{"formula": "ordered MoS1.75Se0.25", "sg": "R3m", "xc": "SevenNet-l3i5 (machine-learned potential)", "elastic constant C44 [GPa]": 8.11}
{"formula": "ordered Ba0.5Sr0.5FCl", "sg": "R-3m", "xc": "PET-MAD-S 1.6 (machine-learned potential)", "elastic constant C44 [GPa]": 11.69}
{"formula": "chalcopyrite zinc silicon arsenide", "xc": "PET-OMAD-S (machine-learned potential)", "elastic constant C44 [GPa]": 57.77, "Poisson's ratio (Hill average)": 0.245, "longitudinal speed of sound in a polycrystal [km/s]": 5.235, "transverse speed of sound in a polycrystal [km/s]": 3.042, "elastic Debye temperature [K]": 362.0, "experiment": "Debye temperature 346.6 K (calorimetric, T to 0 K, heat capacity)"}
{"formula": "Co2 Fe3 Pt1", "sg": "P-3m1", "xc": "MACE-MPA-0 (machine-learned potential)", "elastic constant C44 [GPa]": 57.60, "Poisson's ratio (Hill average)": 0.361, "longitudinal speed of sound in a polycrystal [km/s]": 5.319, "transverse speed of sound in a polycrystal [km/s]": 2.479, "elastic Debye temperature [K]": 357.0}
{"formula": "S1 Se7 Sn1 Zr3", "sg": "P3m1", "xc": "PET-OMat-S+D3(BJ) (machine-learned potential)", "elastic constant C44 [GPa]": 13.79}
{"formula": "C3 Ge4 Sn7", "sg": "R3m", "xc": "PET-MAD-S 1.6 (machine-learned potential)", "elastic constant C44 [GPa]": 27.41, "Poisson's ratio (Hill average)": 0.283, "Vickers hardness (empirical estimate) [GPa]": 5.130, "longitudinal speed of sound in a polycrystal [km/s]": 4.322, "transverse speed of sound in a polycrystal [km/s]": 2.379, "elastic Debye temperature [K]": 278.1}
{"formula": "Ag4 Ni1 Pd1 Sn2", "sg": "P-4m2", "xc": "PET-OMat-S (machine-learned potential)", "remark": "doubtful: it relaxed to a cell whose proportions differ from the given one's by over 8%", "elastic constant C44 [GPa]": 37.46}
{"formula": "Al1 Co1 Ni2", "sg": "R3m", "xc": "PET-OMat-S (machine-learned potential)", "elastic constant C44 [GPa]": 73.07, "Poisson's ratio (Hill average)": 0.299, "longitudinal speed of sound in a polycrystal [km/s]": 6.012, "transverse speed of sound in a polycrystal [km/s]": 3.220, "elastic Debye temperature [K]": 473.9}
{"formula": "K2Pb2CS", "sg": "P3m1", "xc": "SevenNet-l3i5 (machine-learned potential)", "elastic constant C44 [GPa]": 6.53}
{"formula": "Co1 Cu3", "sg": "I4/mmm", "xc": "PET-OMat-S (machine-learned potential)", "elastic constant C44 [GPa]": 89.13, "Poisson's ratio (Hill average)": 0.337, "longitudinal speed of sound in a polycrystal [km/s]": 5.010, "transverse speed of sound in a polycrystal [km/s]": 2.486, "elastic Debye temperature [K]": 366.9}
{"formula": "Co5 Fe2 Ni1", "sg": "P4/mmm", "xc": "EAM (force field)", "elastic constant C44 [GPa]": 104.3, "Poisson's ratio (Hill average)": 0.350, "longitudinal speed of sound in a polycrystal [km/s]": 5.205, "transverse speed of sound in a polycrystal [km/s]": 2.498, "elastic Debye temperature [K]": 373.6}
{"formula": "ordered Cs0.5Rb0.5H", "sg": "P4/mmm", "xc": "PET-OMat-S (machine-learned potential)", "elastic constant C44 [GPa]": 2.05, "Poisson's ratio (Hill average)": 0.259, "longitudinal speed of sound in a polycrystal [km/s]": 2.506, "transverse speed of sound in a polycrystal [km/s]": 1.429, "elastic Debye temperature [K]": 158.9}
{"formula": "Hg1 Mg2 Se1 Te2", "sg": "I-4m2", "xc": "MACE-MPA-0 (machine-learned potential)", "elastic constant C44 [GPa]": 19.22, "Poisson's ratio (Hill average)": 0.326, "longitudinal speed of sound in a polycrystal [km/s]": 3.363, "transverse speed of sound in a polycrystal [km/s]": 1.708, "elastic Debye temperature [K]": 177.8}
{"formula": "ordered InGa0.5Al0.5Se3", "sg": "P-6m2", "xc": "r2SCAN", "elastic constant C44 [GPa]": 33.75, "Poisson's ratio (Hill average)": 0.340, "longitudinal speed of sound in a polycrystal [km/s]": 4.256, "transverse speed of sound in a polycrystal [km/s]": 2.094, "elastic Debye temperature [K]": 240.8}
{"formula": "ordered In0.75Al0.25N", "sg": "R3m", "case": "on the lattice of In3GaN4", "xc": "PBEsol", "elastic constant C44 [GPa]": 51.18, "Poisson's ratio (Hill average)": 0.306, "longitudinal speed of sound in a polycrystal [km/s]": 5.933, "transverse speed of sound in a polycrystal [km/s]": 3.135, "elastic Debye temperature [K]": 428.3}
{"formula": "As1 In3 P2", "sg": "P3m1", "xc": "PBEsol", "elastic constant C44 [GPa]": 26.46, "Poisson's ratio (Hill average)": 0.292, "Vickers hardness (empirical estimate) [GPa]": 4.585, "longitudinal speed of sound in a polycrystal [km/s]": 4.518, "transverse speed of sound in a polycrystal [km/s]": 2.449, "elastic Debye temperature [K]": 273.5}
{"formula": "ordered Hf0.5Zr0.5SnO4", "sg": "P-4m2", "xc": "MACE-MPA-0 (machine-learned potential)", "elastic constant C44 [GPa]": 15.96, "Poisson's ratio (Hill average)": 0.403, "longitudinal speed of sound in a polycrystal [km/s]": 5.668, "transverse speed of sound in a polycrystal [km/s]": 2.287, "elastic Debye temperature [K]": 316.6}
{"formula": "C2 Ge1 Pb3", "sg": "I-4m2", "xc": "PET-MAD-S 1.6 (machine-learned potential)", "elastic constant C44 [GPa]": 11.93}
{"formula": "B1 Cu6 Hf1 Zr1", "sg": "P4mm", "xc": "SevenNet-0 (machine-learned potential)", "elastic constant C44 [GPa]": 37.32}
{"formula": "Co2NiAl", "sg": "P-6m2", "xc": "MACE-MPA-0 (machine-learned potential)", "elastic constant C44 [GPa]": 73.93, "Poisson's ratio (Hill average)": 0.302, "longitudinal speed of sound in a polycrystal [km/s]": 6.213, "transverse speed of sound in a polycrystal [km/s]": 3.311, "elastic Debye temperature [K]": 486.4}
{"formula": "Ir3 Nb1", "sg": "Pm-3m", "xc": "PBE", "elastic constant C44 [GPa]": 246.1}
{"formula": "rock-salt niobium mononitride", "xc": "PBEsol", "elastic constant C44 [GPa]": 79.75, "Poisson's ratio (Hill average)": 0.321, "longitudinal speed of sound in a polycrystal [km/s]": 7.830, "transverse speed of sound in a polycrystal [km/s]": 4.022, "elastic Debye temperature [K]": 612.6, "experiment": "C44 117 GPa (295 K, neutron scattering), Poisson's ratio 0.26 (sound velocity), Debye temperature 363 K (calorimetric, heat capacity); NbN (hexagonal epsilon-NbN, P63/mmc): longitudinal speed of sound 8.77 km/s (ceramic, 300 K, ultrasonic interferometry), transverse speed of sound 4.91 km/s (ceramic, 300 K, ultrasonic interferometry)"}
{"formula": "ordered Rb0.5Na0.5TaO3", "sg": "P4/mmm", "case": "on the lattice of KNaTa2O6", "xc": "SevenNet-l3i5+D3(BJ) (machine-learned potential)", "elastic constant C44 [GPa]": 71.13, "Poisson's ratio (Hill average)": 0.274, "longitudinal speed of sound in a polycrystal [km/s]": 6.847, "transverse speed of sound in a polycrystal [km/s]": 3.819, "elastic Debye temperature [K]": 543.0}
{"formula": "As1 Ga3 In1 N3", "sg": "P3m1", "xc": "PET-OMat-S (machine-learned potential)", "elastic constant C44 [GPa]": 50.16, "Poisson's ratio (Hill average)": 0.289, "Vickers hardness (empirical estimate) [GPa]": 7.938, "longitudinal speed of sound in a polycrystal [km/s]": 5.467, "transverse speed of sound in a polycrystal [km/s]": 2.977, "elastic Debye temperature [K]": 397.1}